We ran r2SCAN on RaZnOSe [#63] and found that its cell volume per atom is 22.2 Å³/atom. When Dy2GeMoO8 [I-4m2] is calculated with r2SCAN (remark: 4f moments left out), the net magnetization is 0.00 μ_B/atom. We ran G0W0 with the Bethe-Salpeter equation (from r2SCAN) on LaYAl2O6 [#11] and found that its calculated optical gap E_opt from G_0W_0 plus the Bethe-Salpeter equation is 6.47 eV, its lowest G₀W₀-BSE excitation energy at Q = 0 is 6.54 eV and its calculated E_b of the optical-gap exciton is 0.49 eV. When interstitial helium in Ti2CuAl5 [#123] is calculated with r2SCAN, the single-atom helium binding energy in the host is -3.51 eV, the relaxation volume of one He interstitial is 8.3 Å³ and the change in the cell's net magnetic moment due to a single helium interstitial is 0.00 Bohr magnetons. We ran HSE06 on Ba2SmInTe5 [#36] (remark: 4f levels left out) and found that its calculated smallest direct band-gap energy E_g,dir is 1.35 eV. When La2NiSb [#62] is calculated with r2SCAN+rVV10, the E_f is -0.91 eV/atom. When Al knocked out of GaAs at +1.5% strain is calculated with VASP (LDA), the threshold energy for atomic displacement is 7.46 eV, the threshold electron beam energy for displacement damage is 84.7 keV, the vacancy–interstitial pair formation energy is 4.06 eV and the activation barrier for pair recombination is 0.405 eV. We ran r2SCAN+rVV10 on LiSr2Cu3Se4 [#31] and found that its density is 5.62 g/cm³, its signed distance to the hull of all other phases (positive above) is 52 meV/atom and its crystal binding energy relative to isolated atoms is 4.06 eV/atom. We ran VASP (PBEsol with hybrid band edges) on As-doped ZnTe (10^16.75 cm⁻³) grown at 750 °C with an anion share of 0.55 (remark: in holes, at the solubility limit) and found that its common logarithm of the doping limit per cubic centimetre is 18.35. We ran r2SCAN on Si: the Si(001) surface with 3 Al and 1 O added, structure e4788a and found that its net change in energy since the start is -0.46 eV. When 4H-SiC grown at T = 2200 °C with anion share 1 and doped with Al to 10^20.5 cm^-3 is calculated with HSE06 defect energies in mass action (remark: in holes, at the solubility limit), the common logarithm of the doping limit per cubic centimetre is 19.38. We ran r2SCAN on the (3 1 0) surface of nickel beryllide [#221] (ISPIN = 1) and found that its work function Φ is 4.38 eV. When ErThRh2Ga4 [#38] is calculated with r2SCAN, the E_f is -0.83 eV/atom. We ran r2SCAN+rVV10 on scheelite hafnium germanate and found that its bulk elastic modulus is 244 GPa. Measurements on HfGeO4 (I41/a) find a bulk modulus of 242 GPa (high-pressure angle-dispersive powder X-ray diffraction). When CaTm2S4 [#74] (species: O2) is calculated with r2SCAN, the energy liberated on incorporation of O2 is 5.91 eV per molecule and the first-step O2 uptake by mass is 6.3 %. We ran r2SCAN+D4 on thorium(IV) sulfide [#186] and found that its cell volume per atom is 29.1 Å³/atom. In experiments on ThS2 (Pnma), the volume is 22.29 Å³/atom (diffraction). We ran r2SCAN+rVV10 on Pb2Cd(PO4)2 [#15] and found that its density is 7.05 g/cm³, its signed distance to the hull of all other phases (positive above) is 12 meV/atom and its crystal binding energy relative to isolated atoms is 4.95 eV/atom. When the (0001) surface of KHf2N3 [P-3m1] is calculated with r2SCAN+rVV10, the work function Φ is 1.83 eV. We ran VASP (PBEsol, Makov-Payne) on a fourfold-coordinated vacancy in ZrO2 at Δμ(O) = −1.85 eV and found that its relaxation energy of the first added electron is 0.976 eV, its E_opt of the first trapped electron is 2.40 eV, its effective U is 0.334 eV and its binding energy is 0.000 eV. When the (1 1 0) surface of rutile iron dioxide is calculated with the study of adsorption in HSE06+D4 (starting from r2SCAN's structures), the H2O adsorption energy (HSE06+D4) is -0.93 eV. When hexagonal close-packed lutetium is calculated with PBE, the cell volume per atom is 29.1 Å³/atom. When it is measured, the volume is 29.69 Å³/atom (diffraction). When AuSe [C2/m] is calculated with r2SCAN+D4, the cell volume per atom is 24.0 Å³/atom. Measurements on AuSe (C2/m) find a volume of 23.02 Å³/atom (diffraction). We ran r2SCAN on Heusler Ru2TiSi and found that its net magnetization is 0.00 μ_B/atom. When Ba2TeI3 [#2] is calculated with r2SCAN+rVV10, the density is 5.09 g/cm³, the signed distance to the hull of all other phases (positive above) is 22 meV/atom and the crystal binding energy relative to isolated atoms is 3.79 eV/atom. We ran RPBE on Rh(111) at −2% strain, 230 °C, 10000 Pa (remark: counted from water less hydrogen) and found that its ΔE_O is 0.71 eV. We ran r2SCAN on Zr4Cu3Ge8 [P-42m] and found that its cell volume per atom is 17.3 Å³/atom. We ran r2SCAN on rock-salt InSe [Fm-3m] and found that its E_f is -0.55 eV/atom. Measurements on InSe (phase not stated) find a formation enthalpy of -118 kJ/mol (powder, 298.15 K, uncertainty 13 kJ/mol, auxiliary data not documented, oxygen combustion calorimetry). We ran VASP (PBEsol with hybrid band edges) on GaP with 20% InP, doped with 10^17.7 cm⁻³ Be, grown at 850 °C with anion share 0.5 and 10^−1 bar of hydrogen, annealed at 550 °C and found that its log₁₀(p/cm⁻³) is 17.64, its acceptor binding energy is 0.0380 eV, its compensating charge density (log10 of the value in cm⁻³) is 14.63 and its thermodynamic supersaturation is -0.539 eV. We ran PBEsol on the Pt–ZnS–Ge(110) junction with 2 atomic planes of ZnS and found that its log10 of the density of states at midgap is 13.63 per eV and cm² and its work of separation per unit area is 1.00 J/m2. We ran r2SCAN+rVV10 on Ba2TeF2 [#164] and found that its cell volume per atom is 28.4 Å³/atom. We ran r2SCAN on Eu3O4Cl [#119] and found that its cell volume per atom is 18.6 Å³/atom. When La3Mg3Ni2Ag [P-62m] is calculated with r2SCAN, the E_f is -0.23 eV/atom.